DFT results

mBJ predicts that MgCd2Zn3Se6 [P3m1] has an electron effective mass of 0.20 mₑ. DFT-HSE06 gives monoclinic ordered Ta0.25Nb0.75As0.5P0.5 [Cm, no. 8] (ε_biax = -3.6% in the (001) plane) a computed band gap of 0.00 eV. r2SCAN-L gives tetragonal AlCuN [P4/nmm, no. 129] (under 12 GPa) a density of states within about 0.2 eV of the Fermi energy of 0.090 states/eV per atom. WC predicts that monoclinic magnesium tungstate has a computed band gap of 3.39 eV. Experimentally, it has a band gap of 4.06 eV (wolframite, direct, optical absorption). rSCAN gives tetragonal ordered PbS0.5Se0.5 [P-4m2, no. 115] a computed minimum direct band gap of 0.782 eV. Experimentally, PbS0.5Se0.5 (alloy, Fm-3m) has a band gap of 0.33 eV (300 K). SevenNet-0 (machine-learned potential) predicts that ScAgSe2 [P3m1] has a bulk modulus K of 53 GPa. DFT (LDA) gives FeO [Cmc21] (on the lattice of CoO) a total magnetic moment per atom of 0.00 Bohr magnetons per atom. WC gives tetragonal RbMgH2F [P4/mmm, no. 123] a V/N of 13.6 Å³/atom. DFT-PBEsol gives MgF2 [Pa-3] a computed minimum direct band gap of 6.847 eV. Experiment gives MgF2 (P42/mnm) a band gap of 12.4 eV (reflectance). DFT-r2SCAN predicts that hexagonal zirconium nitride [P-62m, no. 189] (ε_biax = +2.4% in the (0001) plane) (remark: without LO-TO splitting) has a maximum zone-center phonon frequency (no LO-TO splitting) of 633 cm^-1. DFT-HSE06 gives hexagonal NiSnO2 [P63/mmc, no. 194] (remark: not the ground state) an E_form of -1.04 eV/atom. DFT-r2SCAN predicts that spinel magnesium orthosilicate (ε_biax = +3% in the (110) plane) has a static dielectric constant of 8.5. In experiments on unstrained Mg2SiO4 (olivine, Pnma), the static permittivity is 6. HISS predicts that trigonal NiTeSe [P3m1, no. 156] has a V/N of 20.5 Å³/atom. DFT-HSE06 gives Ga3SbS3 [Cm] a computed minimum direct band gap of 0.865 eV. HLE17 gives tetragonal ordered Sn0.2Si0.8C [I-4, no. 82] a direction-averaged hole mass m_h (harmonic mean) of 0.506 mₑ. r2SCAN-L predicts that Zr2CuSb3 [P-4m2] has a density of states within about 0.2 eV of the Fermi energy of 0.529 states/eV per atom. vdW-DF predicts that tetragonal Zn3TiRh4 [P4/mmm, no. 123] (keeping the Al3TiRh4 lattice) has a density of states within about 0.2 eV of the Fermi energy of 0.368 states/eV per atom. rVV10 predicts that Sn3TeSe5 [R3] (+1.5% biaxial strain in the (0001) plane) has an E_strain of 2.359 meV per atom and a mean in-plane stress (negative in compression) of 0.960 GPa. DFT (LDA) predicts that Ge2SSe [R-3m] has an E_form of -0.28 eV/atom. DFT-HSE06 predicts that orthorhombic Mg2GeZnO4 [Pmm2, no. 25] (keeping the Mg2SnZnO4 lattice) has a computed minimum direct band gap of 3.247 eV. HISS gives MnCuZn6 [P4/mmm] a density of states within about 0.2 eV of the Fermi energy of 0.208 states/eV per atom, a spin polarization P close to the Fermi level of -14.81 % and a largest local magnetic moment (spin contribution) of 4.347 Bohr magnetons. SevenNet-l3i5 (machine-learned potential) gives Rb2AgAlI6 [Fm-3m] a V/N of 40.0 Å³/atom. r2SCAN+D3(BJ) gives monoclinic H4SnAs2F2 [C2/m, no. 12] an E_form of -0.61 eV/atom. EAM (force field) predicts that tetragonal TaPt3 [P4/mmm, no. 123] (remark: doubtful: it relaxed to a cell whose proportions differ from the given one's by over 8%) has an elastic tensor component C44 of 48.25 GPa, a ν (Hill average) of 0.432, a longitudinal sound speed in the polycrystalline material of 3.459 km s⁻¹, an isotropic aggregate V_S of 1.200 km s⁻¹ and a θ_D from the mean sound velocity of 161.9 K.